DFT results

Q: What does PBEsol give for monoclinic Sb2 Se5 Sn2 (Cm) ((001) plane strained biaxially by +2.4%)?
A: The mean in-plane normal stress in the tension-positive convention is 2.085 GPa.

In experiments on unstrained Ta2O5 (Amm2), the band gap is 4.0 eV (powder, diffuse reflectance).
Q: What does PBE0 give for Ta2O5 (Pbam) (-2% biaxial strain in the (001) plane)?
A: The calculated E_g is 5.22 eV.

Q: What does PBE give for rhombohedral ordered Ga₀.₂₅Al₀.₇₅P₀.₂₅As₀.₇₅ (R3m) (+2% (0001) biaxial strain, out-of-plane dimension fixed)?
A: The electron effective mass m* is 0.08 m0.

Task: estimate the mBJ result for Zn2SiGeN4 (Pc) (+1% biaxial strain in the (001) plane).
Answer: direction-averaged hole mass m_h (harmonic mean) 1.245 m0

Task: estimate the rVV10 result for AuAlCl4 (R-3m).
Answer: calculated E_g 0.00 eV

Task: estimate the GW (G₀W₀@LDA) result for tetragonal PbTiO3 (P4mm) (+2.4% biaxial strain in the (100) plane).
Answer: calculated E_g 3.60 eV

Q: What does PET-OMat-S (machine-learned potential) give for Ag (Im-3m)?
A: The elastic stiffness constant C11 is 84.31 GPa, the elastic stiffness constant C12 is 90.92 GPa and the elastic stiffness constant C44 is 51.01 GPa.

Task: estimate the PBE result for trigonal Al3 N1 P1 Sb1 (P3m1).
Answer: bulk modulus 70 GPa

Task: estimate the r2SCAN result for tetragonal Hf1 O6 Zr2 (I4/mmm) (pressurized to 1.5 GPa).
Answer: volume per atom 10.8 A^3/atom

Task: estimate the LAK result for a sheet of S1 Sc2 Se1 Te1.
Answer: calculated E_g 1.57 eV

Q: What does PET-OMat-S (machine-learned potential) give for orthorhombic Ag1 Al2 Au1 (Cmmm)?
A: The volume per atom is 17.4 A^3/atom.

Task: estimate the PBEsol result for tetragonal Be1 Te3 (P-42₁m).
Answer: formation enthalpy 0.21 eV/atom

Task: estimate the EAM (force field) result for orthorhombic ordered W₀.₅Mo₀.₅ (Pmmm) (-4.5% (100) biaxial strain, out-of-plane dimension fixed).
Answer: strain-induced change in total energy 145.1 meV atom⁻¹ and mean in-plane normal stress in the tension-positive convention -34.85 GPa

Task: estimate the r²SCAN+SOC result for a sheet of Cu2 O4 S1.
Answer: calculated minimum vertical band gap 2.699 eV

Task: estimate the LDA result for hexagonal Bi1 Se1 (P6₃mc).
Answer: average DOS within approximately ±0.2 eV of the Fermi level 0.679 states/eV per atom

Q: What does MACE-MPA-0 (machine-learned potential) give for rhombohedral Hf3 O6 Sr1 (R32)?
A: The lowest q = 0 optical phonon frequency ν_opt (minus sign if imaginary) is -227.3 cm⁻¹.

Task: estimate the PW91 result for rhombohedral C2 V1 Zr1 (R-3m).
Answer: average DOS within approximately ±0.2 eV of the Fermi level 0.464 states/eV per atom and ⟨v_F⟩ 3.858 10⁵ m/s

Q: What does LDA give for orthorhombic Au1 Cu1 Sb2 (Cmmm)?
A: The volume per atom is 20.3 A^3/atom.

Task: estimate the PBE+U result for orthorhombic Cs1 F6 Fe1 Tl1 (Imma).
Answer: unit-cell parameter a 7.650 Å, unit-cell edge length b 8.144 Å and cell length c 11.16 Å

Q: What does LDA give for hexagonal WN (P-6m2) (uniaxial strain ∥ [1-100]: +3.6%, transverse dimensions constant) (remark: doubtful)?
A: The strain-induced change in total energy is 26.52 meV atom⁻¹.

Task: estimate the PW91 result for tetragonal C2 Nb1 Ti1 (P4/mmm).
Answer: formation enthalpy -0.81 eV/atom

Task: estimate the PBEsol result for monoclinic ordered In₀.₅Ga₀.₅As₀.₅P₀.₅ (Cm).
Answer: ⟨d⟩ from the P site to its 4 NNs 2.466 Å

Task: estimate the WC result for tetragonal ordered SrHf₀.₅Zr₀.₅O₃ (P4/mmm) (pressurized to 10 GPa).
Answer: electron effective mass m* 0.45 m0

When unstrained BiSeI (Pnma) is measured, the optical gap is 1.3 eV (light polarised E parallel to c).
Task: estimate the HSE06@PBE result for BiSeI (Pnma) (on the lattice of BiSI).
Answer: calculated E_g 2.13 eV

Task: estimate the Stillinger-Weber (force field) result for rhombohedral ordered Cd₀.₅Hg₀.₅S (R3m) (remark: without LO-TO splitting).
Answer: highest-frequency Γ mode without LO–TO splitting 370 cm⁻¹

Q: What does r2SCAN give for W3MoGeSi7 (Cm) (+3.6% biaxial strain in the (001) plane)?
A: The unit-cell parameter a is 12.92 Å, the unit-cell edge length b is 3.341 Å, the cell length c is 8.412 Å, the volumetric mass density is 8.785 g/cm³, the mean distance to the closest neighbouring atom is 2.600 Å and the min. W–1NN distance is 2.607 Å.

Task: estimate the rSCAN result for tetragonal Fe1 Li1 Pt2 (P4/mmm) (remark: not the ground state).
Answer: magnetization M 1.01 μB/atom

Q: What does PBEsol give for hexagonal Re1 Se4 W1 (P-6m2) (pressurized to 2 GPa)?
A: The average DOS within approximately ±0.2 eV of the Fermi level is 0.517 states/eV per atom.

Experimentally, unstrained In1 P1 (zincblende, F-43m) has a band gap of 1.34 eV (298 K, direct).
Q: What does PBEsol give for In1 P1 ((001) plane strained biaxially by +1%)?
A: The calculated minimum vertical band gap is 0.479 eV.

Q: What does PBE give for Lu2ScGa9 (P-3m1)?
A: The volumetric mass density is 7.681 g/cm³, the mean distance to the closest neighbouring atom is 2.925 Å, the unit-cell parameter a is 5.947 Å, the cell length c is 7.216 Å and the ⟨d⟩ from the Ga site to its 12 NNs is 2.965 Å.

Q: What does r2SCAN give for tetragonal Ba2 O6 Sn1 Ti1 (P4/mmm) ((001) plane strained biaxially by +0.8%)?
A: The calculated E_g is 2.89 eV.

Task: estimate the BLYP result for D022 TaAl3 (I4/mmm).
Answer: average DOS within approximately ±0.2 eV of the Fermi level 0.160 states/eV per atom and ⟨v_F⟩ 3.293 10⁵ m/s